Computed values

Task: estimate the MACE-MPA-0 (machine-learned potential) result for Sc3CuSnSe7 (P63).
Answer: volume 22.8 Å³ per atom

Task: estimate the hybrid DFT (HSE06) result for RbSeO2F (P21/m, monoclinic).
Answer: computed band gap 4.88 eV

Q: What does DFT (PBEsol) give for AgFeSnSe4 (Imma) (+2% biaxial strain in the (001) plane, other dimensions held)?
A: The density of states within about 0.4 eV of the Fermi level is 0.631 states/eV per atom, the spin polarisation near the Fermi level is -49.41 %, the largest spin moment on one atom is 0.957 μB, the energy relative to the unstrained cell is 7.737 meV/atom and the mean in-plane stress, positive in tension is 2.712 GPa.

Q: What does r2SCAN+rVV10 give for Hf2SnS4Se2 (P3m1) (+1.5% biaxial strain in the (0001) plane, other dimensions held)?
A: The computed smallest direct gap is 1.695 eV.

Q: What does DFT (PBEsol) give for EuPtAl2 (Cmcm)?
A: The lattice constant a is 4.201 Å, the lattice constant b is 10.62 Å, the lattice constant c is 7.173 Å, the density is 8.322 g/cm³, the mean distance to the nearest neighbour is 2.643 Å and the shortest distance from Pt to another atom is 2.547 Å.

Q: What does PET-OMat-S (machine-learned potential) give for Ga5BP4Sb2 (Pmm2)?
A: The shear modulus (Hill average) is 37.34 GPa, the Young's modulus (Hill average) is 94.00 GPa, the Poisson's ratio (Hill average) is 0.259, the Vickers hardness (empirical estimate) is 5.638 GPa, the longitudinal speed of sound in a polycrystal is 4.971 km/s and the transverse speed of sound in a polycrystal is 2.836 km/s.

Q: What does WC give for cubic GeTe (Fm-3m, cubic) (pressure: 4 GPa)?
A: The volume is 24.4 Å³ per atom.
In experiments on GeTe (Fm-3m) at ambient pressure, the volume is 26.81 Å³/atom (diffraction).

Task: estimate the DFT-LDA result for Ag2NiSnS4 (I-4, tetragonal).
Answer: computed band gap 0.00 eV